{"compound": "1T-PtS2", "system": "shear strain of +2.25% between the [11-20] and [0001] directions", "method": "DFT-r2SCAN", "remark": "doubtful", "direction-averaged hole mass m_h (harmonic mean) [m₀]": 0.544}
{"compound": "Ag5SbS4", "space_group": "C2/m", "system": "-1% uniaxial strain along [100]", "method": "DFT-r2SCAN", "elastic strain energy [meV atom⁻¹]": 0.429, "uniaxial stress (tension positive) [GPa]": -0.691}
{"compound": "1T-TaS2", "method": "rev-vdW-DF2", "volume [Å³/atom]": 19.2, "measured": "TaS2 (Fmm2): volume 35.06 Å³/atom (diffraction)"}
{"compound": "orthorhombic Sc4SbTe3", "space_group": "Pmm2", "method": "DFT-r2SCAN", "bulk modulus [GPa]": 67}
{"compound": "CsCl-type UAs", "method": "DFT-PBEsol", "density of states N(E) averaged over approximately E_F ± 0.2 eV [states/eV per atom]": 2.371, "mean magnitude of the group velocity on the Fermi surface [10⁵ m/s]": 1.381, "spin polarization near the Fermi level [%]": 81.23, "Voigt–Reuss–Hill shear modulus [GPa]": 32.22, "VRH Young's modulus [GPa]": 88.22, "elastic modulus C11 [GPa]": 181.6}
{"compound": "tetragonal CsKTl2Se4", "space_group": "I4", "method": "DFT-HSE06", "relative energy taking the I422 atomic ordering with 100% unlike-species pairs as zero [meV atom⁻¹]": -1.800}
{"compound": "K2Na2PoSe", "space_group": "P4/nmm", "method": "DFT-PBEsol", "theoretical density [g/cm3]": 3.520, "average nearest-neighbor distance [Å]": 3.172, "lattice parameter a [Å]": 4.913, "unit-cell edge length c [Å]": 16.11, "average Se-site bond length (9 nearest neighbors) [Å]": 3.269}
{"compound": "monoclinic PdSBr", "space_group": "C2/m", "system": "under biaxial strain of -1.5% in the (001) plane", "method": "DFT-HSE06", "calculated bandgap [eV]": 1.43}
{"compound": "C6H5FN2", "space_group": "P-1", "method": "r²SCAN+D3(BJ)", "theoretical density [g/cm3]": 1.470, "average nearest-neighbor distance [Å]": 1.124, "lattice parameter a [Å]": 5.962, "b [Å]": 6.964, "unit-cell edge length c [Å]": 7.780, "average F-site bond length (first coordination sphere) [Å]": 1.021}
{"compound": "orthorhombic Mn5Pt", "space_group": "Pmmm", "method": "DFT-r2SCAN", "volume [Å³/atom]": 11.4}
{"compound": "trigonal Sc2C", "space_group": "P-3m1", "method": "DFT-PBEsol", "density of states N(E) averaged over approximately E_F ± 0.2 eV [states/eV per atom]": 0.911, "mean magnitude of the group velocity on the Fermi surface [10⁵ m/s]": 2.115, "elastic modulus C11 [GPa]": 188.5, "elastic modulus C12 [GPa]": 61.70, "elastic modulus C13 [GPa]": 16.85, "elastic modulus C33 [GPa]": 136.1}
{"compound": "monoclinic Hf2CrSi2", "space_group": "C2/m", "system": "FM state", "method": "vdW-DF", "remark": "doubtful: it includes the strain energy of another functional's geometry", "E_form [eV per atom]": -0.49}